formula	symmetry	system	experiment	functional	remark	magnetic moment [Bohr magnetons per atom]
Mn₃MgSTe₃	Amm2	-	-	PBEsol+SOC	not the ground state	1.87
Tl2MnCl5Br	I4mm	on the lattice of Cs2MnCl5Br	-	optB88-vdW	-	0.33
ordered VS₁.₅Te₀.₅	P3m1	in the Ge₂S₃Te lattice	-	r2SCAN+rVV10	-	0.39
MoRe₃Se₂Te₆	P3m1	-	-	r2SCAN+rVV10	-	0.19
W2Co3Cu	R-3m	on the lattice of Nb2Co3Cu	-	r2SCAN	-	1.09
CaCoF6	R-3m	-	-	r2SCAN+rVV10	-	0.62
Mn₂EuSb₂	P-3m1	-	-	HSE06	not the ground state	3.40
Co2PtNiAl2	P4mm	-	-	AM05	-	0.26
FeAgNaBr₄	P2/m	-	-	PBEsol	-	0.57
Al₄FeMn₃	P4/mmm	biaxial ε∥ = +1.5%, (110) plane	-	LDA	-	0.74
Mo₂CaO₄	I4₁/amd	-	-	AM05	-	0.00
α-Sr2VO4	I4/mmm	+1.6% biaxial strain in the (100) plane	-	r2SCAN	-	0.14
VHf₄S₆Se₄	P3m1	in the Hf₄ZrS₆Se₄ lattice	-	HSE06+D3(BJ)	-	0.07
Al₃FeTiZr	R3m	-	-	AM05	-	0.25
Co3N	P6322	-	-	AM05	-	0.62
antiperovskite Mn4N	Pm-3m	+1.5% uniaxial strain along [001], other dimensions held	unstrained Mn4N (Pm-3m): saturation moment per atom = 0.2 μB (0 K)	r2SCAN	-	2.83
corundum V₂O₃	-	biaxial ε∥ = +1%, (11-20) plane	-	HSE06	doubtful: it relaxed to a cell whose proportions differ from the given one's by over 8%	0.80
cubic BaFeO3	Pm-3m	+2.4% biaxial strain in the (111) plane	unstrained BaFeO3 (cubic perovskite, Pm-3m): saturation moment per atom = 0.7 μB (powder, in a saturating field, magnetisation)	LDA	-	0.69
SnVO₄	I4₁md	-	-	HSE06	-	0.17
hexagonal MnCoGe	P63/mmc	-	saturation moment per atom = 0.92 μB (Ni2In type, approximate)	LDA	-	0.99
Ga₂CrS₄	P-3m1	biaxial ε∥ = -1.5%, (0001) plane	-	LDA	-	0.44
D03 Fe₃Ge	-	biaxial ε∥ = +1%, (110) plane	unstrained Fe3Ge (Fm-3m): saturation moment per atom = 1.323 μB (saturation magnetisation)	PBEsol	-	1.29
Rh₂Mn	C2/m	in the MnPd₂ lattice	-	HSE06	-	1.47
MoN₂F₄	P-1	P = 1 GPa	-	rVV10	-	0.29